compound, space group, observed, functional, remark, result
FeScGeTe, "P3m1, #156", -, r²SCAN, -, largest atomic magnetic moment 2.89 Bohr magnetons; volume magnetization μ0M 0.00 T; magnitude of the spin polarization at the Fermi level 0.00 %; magnetic energy difference ΔE = E_other − EFM (lowest-energy other order) -157 meV per magnetic atom
WNbInN4, "P3m1, #156", -, r²SCAN, -, largest atomic magnetic moment 0.08 Bohr magnetons; volume magnetization μ0M 0.01 T; magnitude of the spin polarization at the Fermi level 56 %; magnetic energy difference ΔE = E_other − EFM (lowest-energy other order) 6 meV per magnetic atom
MnCr2VTe6, I41/amd, -, r²SCAN, -, largest atomic magnetic moment 4.16 Bohr magnetons; volume magnetization μ0M 0.50 T; magnitude of the spin polarization at the Fermi level 99 %; magnetic energy difference ΔE = E_other − EFM (lowest-energy other order) 48 meV per magnetic atom
MnCoNaRbSe3, "Pccn, #56", -, r²SCAN, -, largest atomic magnetic moment 4.10 Bohr magnetons; volume magnetization μ0M 0.00 T; magnetic energy difference ΔE = E_other − EFM (lowest-energy other order) -175 meV per magnetic atom
ZnWO3, C2/m, -, r2SCAN+U, the magnetic order is undecided, largest atomic magnetic moment 0.58 Bohr magnetons; volume magnetization μ0M 0.00 T
RhScFeMnO6, "P3m1, #156", -, r2SCAN+U, -, largest atomic magnetic moment 3.78 Bohr magnetons; volume magnetization μ0M 0.00 T; magnetic energy difference ΔE = E_other − EFM (lowest-energy other order) -134 meV per magnetic atom
FeAcGe2, "Cmcm, #63", -, r²SCAN, -, largest atomic magnetic moment 2.51 Bohr magnetons; volume magnetization μ0M 0.00 T; magnitude of the spin polarization at the Fermi level 0.00 %; magnetic energy difference ΔE = E_other − EFM (lowest-energy other order) -49.8 meV per magnetic atom
Cr2SiBi, P4/nmm, -, r2SCAN+rVV10, -, largest atomic magnetic moment 3.20 Bohr magnetons; volume magnetization μ0M 0.07 T; magnitude of the spin polarization at the Fermi level 10 %
SnFe2Ge, "P6mm, #183", -, r²SCAN, the magnetic order is undecided, largest atomic magnetic moment 2.62 Bohr magnetons; volume magnetization μ0M 0.00 T; magnitude of the spin polarization at the Fermi level 0.00 %; magnetic energy difference ΔE = E_other − EFM (lowest-energy other order) -2 meV per magnetic atom
AlTiAs2, "P3m1, #156", -, r2SCAN+rVV10, -, largest atomic magnetic moment 1.01 Bohr magnetons; volume magnetization μ0M 0.00 T; magnitude of the spin polarization at the Fermi level 0.00 %; magnetic energy difference ΔE = E_other − EFM (lowest-energy other order) -30 meV per magnetic atom
V8Fe13O32, "C2/m, #12", -, r²SCAN, -, largest atomic magnetic moment 3.78 Bohr magnetons; volume magnetization μ0M 0.08 T; magnitude of the spin polarization at the Fermi level 52 %; magnetic energy difference ΔE = E_other − EFM (lowest-energy other order) -198 meV per magnetic atom
chromium(II) hydride, "I4/mmm, #139", -, r²SCAN, -, largest atomic magnetic moment 2.45 Bohr magnetons; volume magnetization μ0M 0.00 T; magnitude of the spin polarization at the Fermi level 0.00 %; magnetic energy difference ΔE = E_other − EFM (lowest-energy other order) -9 meV per magnetic atom
CrAuF7, "P-1, #2", -, r2SCAN+U+rVV10, -, largest atomic magnetic moment 1.55 Bohr magnetons; volume magnetization μ0M 0.00 T; magnetic energy difference ΔE = E_other − EFM (lowest-energy other order) -3 meV per magnetic atom
fcc gadolinium metal, -, "Gd (P63/mmc): saturation magnetisation = 2.589 T (0 K); Gd (phase not stated): ordered moment = 7 μB (for Gd, 4.2 K, neutron diffraction)", r²SCAN, -, largest atomic magnetic moment 7.64 Bohr magnetons; volume magnetization μ0M 0.00 T; magnitude of the spin polarization at the Fermi level 0.00 %; magnetic energy difference ΔE = E_other − EFM (lowest-energy other order) -4.3 meV per magnetic atom
Fe2HfLa, "I4/mmm, #139", -, r²SCAN, -, largest atomic magnetic moment 2.63 Bohr magnetons; volume magnetization μ0M 0.60 T; magnitude of the spin polarization at the Fermi level 15 %; magnetic energy difference ΔE = E_other − EFM (lowest-energy other order) 31 meV per magnetic atom
V2RuO6, "P21/c, #14", -, r2SCAN+U, the magnetic order is undecided, largest atomic magnetic moment 0.86 Bohr magnetons; volume magnetization μ0M 0.25 T; magnitude of the spin polarization at the Fermi level 5 %; magnetic energy difference ΔE = E_other − EFM (lowest-energy other order) -17 meV per magnetic atom
AlPtCo6, "R-3m, #166", -, r²SCAN, -, largest atomic magnetic moment 2.11 Bohr magnetons; volume magnetization μ0M 1.42 T; magnitude of the spin polarization at the Fermi level 62 %; magnetic energy difference ΔE = E_other − EFM (lowest-energy other order) 116 meV per magnetic atom
NiYBaO4, "Pnma, #62", -, HSE, -, largest atomic magnetic moment 0.83 Bohr magnetons; volume magnetization μ0M 0.00 T; magnetic energy difference ΔE = E_other − EFM (lowest-energy other order) -2 meV per magnetic atom
CdNiO2, R-3m, -, r²SCAN, -, largest atomic magnetic moment 1.63 Bohr magnetons; volume magnetization μ0M 0.00 T; magnetic energy difference ΔE = E_other − EFM (lowest-energy other order) -10 meV per magnetic atom
ferrous oxide, "Ama2, #40", "FeO (Fm-3m): ordered moment = 4.03 μB (for Fe, for the composition Fe₀.₉₉O, at 8 K, by neutron diffraction, on a powder)", r2SCAN+U, -, largest atomic magnetic moment 3.31 Bohr magnetons; volume magnetization μ0M 0.00 T; magnetic energy difference ΔE = E_other − EFM (lowest-energy other order) -71 meV per magnetic atom
OsFeY, "Pnma, #62", -, r²SCAN, -, largest atomic magnetic moment 3.01 Bohr magnetons; volume magnetization μ0M 0.00 T; magnitude of the spin polarization at the Fermi level 0.00 %; magnetic energy difference ΔE = E_other − EFM (lowest-energy other order) -274 meV per magnetic atom
NiCo3, "Pm-3n, #223", -, r²SCAN, -, largest atomic magnetic moment 1.98 Bohr magnetons; volume magnetization μ0M 1.65 T; magnitude of the spin polarization at the Fermi level 74 %; magnetic energy difference ΔE = E_other − EFM (lowest-energy other order) 161 meV per magnetic atom
La3TiO6, P1, -, r2SCAN+U, -, largest atomic magnetic moment 0.65 Bohr magnetons; volume magnetization μ0M 0.00 T; magnetic energy difference ΔE = E_other − EFM (lowest-energy other order) -5 meV per magnetic atom
Mo3Fe4O15, "R3, #146", -, r2SCAN+U, the magnetic order is undecided, largest atomic magnetic moment 3.89 Bohr magnetons; volume magnetization μ0M 0.00 T; magnetic energy difference ΔE = E_other − EFM (lowest-energy other order) -143 meV per magnetic atom